Cd7TcAs16 (I222, #23) by DFT-HSE06 => calculated bandgap 0.92 eV
BiPt15Ti4 (R-3m, #166) by DFT-r2SCAN => formation energy -0.76 eV atom⁻¹
GeSeS (Pc) by DD-RSH-CAM with spin-orbit coupling => calculated energy by which the lowest direct gap exceeds the band gap with the DD-RSH-CAM functional 0.37 eV
Be2TeSe (R3m, #160) by HSE06+D3 => cell volume per atom 18.8 Å³ per atom
SnTh2O5 (P4/nmm, #129) by DFT-r2SCAN => bulk modulus B_0 79 GPa
ScNi3Cu2 (P213), (110) surface by DFT-r2SCAN => work function Φ 4.05 eV
zinc tin phosphide (ZnSnP2) (P31m, #157) by r²SCAN+rVV10 => cell volume per atom 22.4 Å³ per atom
2H β-gallium(II) selenide by r²SCAN+rVV10 => formation energy -0.68 eV atom⁻¹ [experiment: GaSe (P-6m2): formation enthalpy -159 kJ/mol, or -0.824 eV/atom (298 K)]
TiHf3Po2 (Pmma, #51) by r²SCAN+D4 => rigidity modulus 29 GPa, E 71 GPa
Ba5Hf2S11 (P-1) by DFT-r2SCAN => density ρ 4.55 g/cm3, decomposition energy ΔE_d (compound minus competing phases) 50 meV/atom, E_coh 5.05 eV atom⁻¹
Ga6PtRb (P4/mmm, #123), (100) face by DFT-r2SCAN => work function Φ 3.83 eV
Cu2SiSe3 (Cmc2_1, #36) by DFT-r2SCAN => formation energy -0.35 eV atom⁻¹